First-principles data

Measurements on ZnGa2O4 (Fd-3m) find a thermal conductivity of 22.13 W/(m K) (spinel, single crystal, 298 K). Calculations on ZnGa₂O₄ [Fd3̄m] (temperature: 300) with Boltzmann equation in PET-MAD, on a structure that the potential relaxed and DFT didn't yield a mean phonon thermal conductivity κph at 300 K from the Peierls-Boltzmann equation with a learned interatomic potential of 21.10 W/m-K, a maximum directional lattice thermal conductivity κ_lat at T = 300 K (BTE with MLIP force constants) of 21.10 W/m-K, a κL along the lowest-κ direction at 300 K (MLIP, BTE) of 21.10 W/m-K, a highest-to-lowest directional ratio of lattice thermal conductivity κl at 300 K obtained by solving the BTE with a machine learning potential (MLP) of 1.00, a mean lattice contribution to the thermal conductivity at 300 K with all elements monoisotopic (Boltzmann equation, machine-learnt potential) of 21.46 W/m-K and an avg. phonon linewidth/frequency (300 K, BTE, ML potential) of 1.60 %.
Calculations on GaTaO₄ [P2/c] (temperature: 300) with Boltzmann equation in PET-MAD, on a structure that the potential relaxed and DFT didn't yield a mean phonon thermal conductivity κph at 300 K from the Peierls-Boltzmann equation with a learned interatomic potential of 9.92 W/m-K, a maximum directional lattice thermal conductivity κ_lat at T = 300 K (BTE with MLIP force constants) of 12.53 W/m-K, a κL along the lowest-κ direction at 300 K (MLIP, BTE) of 7.20 W/m-K, a highest-to-lowest directional ratio of lattice thermal conductivity κl at 300 K obtained by solving the BTE with a machine learning potential (MLP) of 1.74, a mean lattice contribution to the thermal conductivity at 300 K with all elements monoisotopic (Boltzmann equation, machine-learnt potential) of 9.95 W/m-K and an avg. phonon linewidth/frequency (300 K, BTE, ML potential) of 1.77 %.
Calculations on Ga₄Cr₂O₉ [P3̄c1] (temperature: 300) with Boltzmann equation in PET-OMat, on a structure that the potential relaxed and DFT didn't yield a mean phonon thermal conductivity κph at 300 K from the Peierls-Boltzmann equation with a learned interatomic potential of 9.69 W/m-K, a mean lattice contribution to the thermal conductivity at 300 K with all elements monoisotopic (Boltzmann equation, machine-learnt potential) of 9.91 W/m-K, an avg. phonon linewidth/frequency (300 K, BTE, ML potential) of 1.64 %, a coherence (tunnelling) conductivity normalised to total κL at 300 K (BTE, MLIP force constants) of 5.79 %, a four-phonon scattering rate normalized to the total rate for heat-carrying phonons at 300 K (BTE with MLP force constants) of 7.2 % and a phonon mean free path at which the normalized cumulative κL reaches 0.5 (BTE with an MLFF, T = 300 K) of 47.1 nm.
With Boltzmann equation in PET-MAD, on a structure that the potential relaxed and DFT didn't, we obtain for zinc-blende BePo [F4̄3m] (temperature: 300) a mean phonon thermal conductivity κph at 300 K from the Peierls-Boltzmann equation with a learned interatomic potential of 51.40 W/m-K, a maximum directional lattice thermal conductivity κ_lat at T = 300 K (BTE with MLIP force constants) of 51.40 W/m-K, a κL along the lowest-κ direction at 300 K (MLIP, BTE) of 51.40 W/m-K, a highest-to-lowest directional ratio of lattice thermal conductivity κl at 300 K obtained by solving the BTE with a machine learning potential (MLP) of 1.00, a mean lattice contribution to the thermal conductivity at 300 K with all elements monoisotopic (Boltzmann equation, machine-learnt potential) of 51.40 W/m-K and an avg. phonon linewidth/frequency (300 K, BTE, ML potential) of 0.54 %.
With Boltzmann equation in PET-MAD, on a structure that the potential relaxed and DFT didn't, we obtain for Ga₂SiTe [I4̄2d] (temperature: 300, grain: 20) a mean phonon thermal conductivity κph at 300 K from the Peierls-Boltzmann equation with a learned interatomic potential of 13.52 W/m-K, a maximum directional lattice thermal conductivity κ_lat at T = 300 K (BTE with MLIP force constants) of 13.97 W/m-K, a κL along the lowest-κ direction at 300 K (MLIP, BTE) of 12.63 W/m-K, a highest-to-lowest directional ratio of lattice thermal conductivity κl at 300 K obtained by solving the BTE with a machine learning potential (MLP) of 1.11, a mean lattice contribution to the thermal conductivity at 300 K with all elements monoisotopic (Boltzmann equation, machine-learnt potential) of 13.94 W/m-K and an avg. phonon linewidth/frequency (300 K, BTE, ML potential) of 0.52 %.
With Boltzmann equation in PET-OMat, on a structure that the potential relaxed and DFT didn't, we obtain for monoclinic Gd₂Mo₃O₁₂ (temperature: 300) (remark: without scattering by spins) a mean phonon thermal conductivity κph at 300 K from the Peierls-Boltzmann equation with a learned interatomic potential of 1.93 W/m-K, a maximum directional lattice thermal conductivity κ_lat at T = 300 K (BTE with MLIP force constants) of 2.18 W/m-K, a κL along the lowest-κ direction at 300 K (MLIP, BTE) of 1.73 W/m-K, a highest-to-lowest directional ratio of lattice thermal conductivity κl at 300 K obtained by solving the BTE with a machine learning potential (MLP) of 1.26, a mean lattice contribution to the thermal conductivity at 300 K with all elements monoisotopic (Boltzmann equation, machine-learnt potential) of 1.94 W/m-K and a phonon thermal conductivity along a at 300 K from the BTE with MLIP force constants of 2.17 W/m-K.
When ZnSnP0.5As1.5 (alloy, I-42d) is measured, the thermal conductivity is 2.8 W/(m K) (300 K, flash thermal diffusivity). With Boltzmann equation in PET-MAD, on a structure that the potential relaxed and DFT didn't, we obtain for Zn2Sn2As3P [C2] (temperature: 300) a mean phonon thermal conductivity κph at 300 K from the Peierls-Boltzmann equation with a learned interatomic potential of 18.42 W/m-K, a maximum directional lattice thermal conductivity κ_lat at T = 300 K (BTE with MLIP force constants) of 19.36 W/m-K, a κL along the lowest-κ direction at 300 K (MLIP, BTE) of 17.39 W/m-K, a highest-to-lowest directional ratio of lattice thermal conductivity κl at 300 K obtained by solving the BTE with a machine learning potential (MLP) of 1.11, a mean lattice contribution to the thermal conductivity at 300 K with all elements monoisotopic (Boltzmann equation, machine-learnt potential) of 18.98 W/m-K and an avg. phonon linewidth/frequency (300 K, BTE, ML potential) of 0.88 %.
With Boltzmann equation in PET-MAD, on a structure that the potential relaxed and DFT didn't, we obtain for Cd₄BeTe₅ [I4̄] (temperature: 300) a mean phonon thermal conductivity κph at 300 K from the Peierls-Boltzmann equation with a learned interatomic potential of 4.26 W/m-K, a maximum directional lattice thermal conductivity κ_lat at T = 300 K (BTE with MLIP force constants) of 4.33 W/m-K, a κL along the lowest-κ direction at 300 K (MLIP, BTE) of 4.12 W/m-K, a highest-to-lowest directional ratio of lattice thermal conductivity κl at 300 K obtained by solving the BTE with a machine learning potential (MLP) of 1.05, a mean lattice contribution to the thermal conductivity at 300 K with all elements monoisotopic (Boltzmann equation, machine-learnt potential) of 4.32 W/m-K and an avg. phonon linewidth/frequency (300 K, BTE, ML potential) of 1.33 %.
With Boltzmann equation in PET-MAD, on a structure that the potential relaxed and DFT didn't, we obtain for BeS [F4̄3m] (temperature: 300) a mean phonon thermal conductivity κph at 300 K from the Peierls-Boltzmann equation with a learned interatomic potential of 164.04 W/m-K, a maximum directional lattice thermal conductivity κ_lat at T = 300 K (BTE with MLIP force constants) of 164.04 W/m-K, a κL along the lowest-κ direction at 300 K (MLIP, BTE) of 164.04 W/m-K, a highest-to-lowest directional ratio of lattice thermal conductivity κl at 300 K obtained by solving the BTE with a machine learning potential (MLP) of 1.00, a mean lattice contribution to the thermal conductivity at 300 K with all elements monoisotopic (Boltzmann equation, machine-learnt potential) of 178.28 W/m-K and an avg. phonon linewidth/frequency (300 K, BTE, ML potential) of 0.32 %.
Calculations on Ruddlesden–Popper Sr₃Ti₂O₇ [I4/mmm] (temperature: 300) with Boltzmann equation in PET-MAD, on a structure that the potential relaxed and DFT didn't yield a mean phonon thermal conductivity κph at 300 K from the Peierls-Boltzmann equation with a learned interatomic potential of 4.58 W/m-K, a maximum directional lattice thermal conductivity κ_lat at T = 300 K (BTE with MLIP force constants) of 5.33 W/m-K, a κL along the lowest-κ direction at 300 K (MLIP, BTE) of 3.08 W/m-K, a highest-to-lowest directional ratio of lattice thermal conductivity κl at 300 K obtained by solving the BTE with a machine learning potential (MLP) of 1.73, a mean lattice contribution to the thermal conductivity at 300 K with all elements monoisotopic (Boltzmann equation, machine-learnt potential) of 4.59 W/m-K and an avg. phonon linewidth/frequency (300 K, BTE, ML potential) of 4.46 %.
Calculations on λ-LaBO₃ (temperature: 300) with Boltzmann equation in PET-MAD, on a structure that the potential relaxed and DFT didn't yield a mean phonon thermal conductivity κph at 300 K from the Peierls-Boltzmann equation with a learned interatomic potential of 3.33 W/m-K, a maximum directional lattice thermal conductivity κ_lat at T = 300 K (BTE with MLIP force constants) of 3.46 W/m-K, a κL along the lowest-κ direction at 300 K (MLIP, BTE) of 3.18 W/m-K, a highest-to-lowest directional ratio of lattice thermal conductivity κl at 300 K obtained by solving the BTE with a machine learning potential (MLP) of 1.09, a mean lattice contribution to the thermal conductivity at 300 K with all elements monoisotopic (Boltzmann equation, machine-learnt potential) of 3.54 W/m-K and an avg. phonon linewidth/frequency (300 K, BTE, ML potential) of 2.73 %.
With Boltzmann equation in PET-MAD, on a structure that the potential relaxed and DFT didn't, we obtain for BaNb₄O₁₀ [C2] (temperature: 300) a mean phonon thermal conductivity κph at 300 K from the Peierls-Boltzmann equation with a learned interatomic potential of 4.16 W/m-K, a maximum directional lattice thermal conductivity κ_lat at T = 300 K (BTE with MLIP force constants) of 8.02 W/m-K, a κL along the lowest-κ direction at 300 K (MLIP, BTE) of 1.85 W/m-K, a highest-to-lowest directional ratio of lattice thermal conductivity κl at 300 K obtained by solving the BTE with a machine learning potential (MLP) of 4.33, a mean lattice contribution to the thermal conductivity at 300 K with all elements monoisotopic (Boltzmann equation, machine-learnt potential) of 4.16 W/m-K and an avg. phonon linewidth/frequency (300 K, BTE, ML potential) of 3.45 %.